Computed values

| Formula | Space group | System | Functional | Remark | Result | lab value |
|---|---|---|---|---|---|---|
| Ba3Ga3Ge2SbO14 | P321 | - | HSE06 hybrid DFT | - | E_form -2.2 eV per atom | - |
| HfZr3Ga2 | Fmm2 | - | r2SCAN meta-GGA | - | atomic volume 20 A^3/atom | - |
| Be3ZnSe4 | P-43m, No. 215 | +1.5% biaxial strain in the (110) plane, other dimensions held | r2SCAN meta-GGA | - | mean nearest-neighbor separation 2.293 angstrom; shortest Be–neighbor distance in the first coordination shell 2.275 angstrom; longest Be–neighbour distance in the first coordination sphere 2.291 angstrom | - |
| Al4N3P | Cm, No. 8 | - | HSE06 hybrid DFT | - | E_form -1.0 eV per atom | - |
| copper metavanadate | P-1, No. 2 | - | PBEsol+SOC | - | maximum spin magnetic moment on a single atom 0.562 Bohr magnetons; max. abs. orbital moment on a single atom 0.060 Bohr magnetons | ordered moment = 0.72 μB (for Cu, assuming one of two possible magnetic structures, extrapolated to 0 K, by neutron diffraction, on a powder) |
| ZrAuGa | P-6m2, No. 187 | - | r2SCAN meta-GGA | - | E_form -0.7 eV per atom | - |
| Ga4PAs2Sb | I-42m, No. 121 | - | DFT-LDA | - | theoretical minimum vertical band gap 0.353 eV | - |
| LiTaN2 | I-42d, No. 122 | - | evGW0@r²SCAN | - | theoretical minimum vertical band gap 3.567 eV | - |
| Mg3V2O8 | Cmce | +0.5% biaxial strain in the (100) plane | DSH | - | theoretical energy gap 6.8 eV | unstrained Mg3V2O8 (Cmce): optical gap = 3.85 eV (fundamental absorption boundary, optical absorption) |
| Cs2KRbAg2Sb2 | Pm, No. 6 | - | DFT-LDA | - | conduction-band effective mass 0.52 m_0 | - |
| Li2BaHfO4 | I-42m | - | PBEsol+U | - | theoretical energy gap 4.0 eV | - |
| WPtAl | P4/nmm, No. 129 | - | HISS+SOC | - | density of states within about 0.2 eV of the Fermi energy 0.268 states/eV per atom | - |
| GaGe | Cmc21 | - | HSE06 hybrid DFT | - | density of states within about 0.2 eV of the Fermi energy 0.112 states/eV per atom | - |
| Zr2InC | R-3m, No. 166 | - | DFT (PBEsol) | - | ρ(300 K) 16 μΩ-cm | - |
| Ba2Br5 | Ibam, No. 72 | - | HSE06 hybrid DFT | - | density of states within about 0.4 eV of the Fermi energy 0.163 states/eV per atom | - |
| ZnAl2SiP4 | I-42m, No. 121 | - | B3LYP+SOC | - | theoretical minimum vertical band gap 2.856 eV | - |
| stannous fluoride | C2/m, No. 12 | - | evGW@r²SCAN | - | theoretical energy gap 4.2 eV | - |
| C2ClNO | P-1, No. 2 | at 6 GPa | r²SCAN+D3(BJ) | - | cell length a 3.470 angstrom; lattice parameter b 6.163 angstrom; c 6.378 angstrom; mass density 2.289 g/cm^3; mean nearest-neighbor separation 1.279 angstrom; shortest Cl–neighbor distance in the first coordination shell 1.712 angstrom | - |
| Na2MgSiSe4 | I-42m, No. 121 | - | HSE06 hybrid DFT | - | lowest zone-center optical phonon frequency (negative if imaginary) 61.89 cm⁻¹ | - |
| SnBrI3 | P21, No. 4 | at 1 GPa | r²SCAN+D3(BJ) | doubtful | atomic volume 40 A^3/atom | - |
| PdSn | P63/mmc | on the lattice of AuSn | DFT-LDA | - | density of states within about 0.2 eV of the Fermi energy 0.504 states/eV per atom; mean carrier speed at the Fermi energy 8.092 10⁵ m/s | - |
| rock-salt SrO | Fm-3m | +1.6% biaxial strain in the (001) plane | r2SCAN meta-GGA | - | lowest zone-center optical phonon frequency (negative if imaginary) 179.7 cm⁻¹; relative permittivity ε_r (electronic contribution, averaged over directions) 3.505; direction-averaged n(0) 1.872; birefringence (n_e − n_o) 0.004 | unstrained SrO (Fm-3m): electronic permittivity = 3.3 (square of refractive index); unstrained SrO (rock-salt, Fm-3m): refractive index = 1.87 (at 589 nm) |
| CaAg2 | Imma, No. 74 | - | r2SCAN meta-GGA | without LO-TO splitting | highest optical phonon frequency at Γ 188 cm⁻¹ | - |
| NbRh3Ga2 | P4/mmm, No. 123 | on the lattice of VRh3Ga2 | HSE06 hybrid DFT | - | density of states within about 0.2 eV of the Fermi energy 0.252 states/eV per atom | - |